First-principles data

r²SCAN run on In2Al5P3As4 (R3m) finished: volume per atom = 23.3 Å^3/atom
r²SCAN run on L12 Al₃Zr finished: average DOS within approximately ±0.2 eV of the Fermi level = 0.435 states/eV per atom, Voigt–Reuss–Hill shear modulus = 74.65 GPa, isotropic Young's modulus in the Voigt–Reuss–Hill (VRH) scheme = 183.1 GPa, stiffness matrix element C11 = 197.4 GPa, stiffness matrix element C12 = 68.68 GPa, stiffness matrix element C44 = 82.40 GPa [measured: Al3Zr (I4/mmm): Young's modulus = 200 GPa (295 K, Berkovich nanoindentation)]
PET-OMAD-S (machine-learned potential) run on tetragonal Br₃CsPb finished: volume per atom = 39.1 Å^3/atom [measured: Br3CsPb (Pnma): volume = 39.83 Å³/atom (diffraction)]
PBEsol run on UPtIn (P-62m), +3% biaxial strain in the (10-10) plane finished: c = 4.252 Å, crystal density = 14.15 g/cm^3, ⟨dNN⟩ = 2.827 Å, shortest center-to-vertex distance in the U coordination polyhedron = 2.971 Å, maximum first-shell bond length around uranium = 3.421 Å, relative change in the (101̄0) interplanar spacing = -3.493 % [measured: unstrained UPtIn (Fe2P type, P-62m): c = 4.055 Å]
HSE06 run on CHf₄NZr₄ (C2/m, #12) (remark: doubtful: it includes the strain energy of another functional's geometry) finished: formation energy from the elements = -0.58 eV/atom
HSE06 run on Cl₆SiSr (Fm3̄m, #225), keeping the BaSiCl₆ lattice finished: calculated minimum direct band gap = 3.806 eV
PBEsol run on hexagonal LiO (P63/mmc), -1.5% biaxial strain in the (10-10) plane (remark: doubtful) finished: reciprocal of the direction-averaged inverse hole effective mass = 2.154 m₀
TM run on Pt2ZnPb2 (P-3m1) finished: volume per atom = 21.3 Å^3/atom